Calculated properties

At the revPBE+D3(BJ) level, cadmium telluride shows an average volume per atom of 34.2 Å³/atom. Measurements on CdTe (F-43m) find a volume of 34.01 Å³/atom (diffraction).
According to DFT (PBEsol), a substitutional arsenic impurity at the germanium site (As_Ge) (site 3 of 3) in triclinic Si2CGe (space group P1) (substituted fraction x = 1/6) has a unit-cell parameter a of 3.390 Å, a b of 5.985 Å, a unit-cell parameter c of 9.508 Å, an average bond length at the dopant site (4 nearest neighbors) of 2.384 Å and a lattice volume change on a per-atom basis of -0.229 %.